Computed values

| crystal | space group | case | functional | remark | result | observed |
|---|---|---|---|---|---|---|
| MgRuCo₂C | P4/mmm | - | PBEsol+DMFT | - | largest long-lived d-shell local moment in the paramagnetic state 0.555 Bohr magnetons; largest instantaneous d-shell moment m_inst 1.489 Bohr magnetons | - |
| FeAsSe | P2₁/c | - | SOGGA11-X | - | calculated bandgap 2.52 eV | band gap = 0.6 eV (arsenopyrite type, ceramic, thermal gap, from data at 600-900 K, resistivity versus temperature) |
| delafossite copper indium oxide | R-3m | indium-site phosphorus (P_In), substituted fraction x = 1/7 | DFT (r2SCAN) | - | a-axis lattice constant 3.321 Å; c-axis lattice parameter 17.39 Å; mean distance between the dopant and its 6 nearest neighbours 2.233 Å; volumetric strain based on volume per atom 0.911 % | - |
| ScHfNi | Pnma | - | hybrid DFT (HSE06) | doubtful: it includes the strain energy of another functional's geometry | formation energy per atom -0.40 eV atom⁻¹ | - |
| Sr₂AgGa₄Ge₃ | C222 | germanium-site aluminum (Al_Ge) (4-fold site), substituted fraction x = 1/9 | SOGGA | - | electronic DOS in a window of about ±0.4 eV centered on the Fermi energy 0.303 states/eV per atom | - |
| ordered GaP₀.₅As₀.₅ | P-4m2 | - | DFT (PBEsol) | - | calculated largest gap near EF 1.056 eV; calculated electronic gap between occupied and empty levels 1.056 eV | GaP0.5As0.5 (alloy, F-43m): band gap = 2.0 eV (300 K) |
| TiFe2Rh | F-43m | (110) surface, 8.3 Å film | SCAN+rVV10 | doubtful | electron work function 4.64 eV | - |
| MgYPd₄Sn₂ | R-3m | (10-10) surface plane, film 5.3 angstroms in thickness | r²SCAN+SOC | - | electron work function 3.84 eV | - |